Simulation summary

Experimentally, SnS2 (P-3m1) at ambient pressure has a highest zone-centre phonon of 339 cm⁻¹ (single crystal, room-temperature far-infrared reflectivity). When berndtite (tin disulfide) (P-3m1, trigonal) (at a pressure of 1.5 GPa) is calculated with r²SCAN+D3(BJ) (remark: without LO-TO splitting), the highest zone-center phonon frequency is 349 cm⁻¹.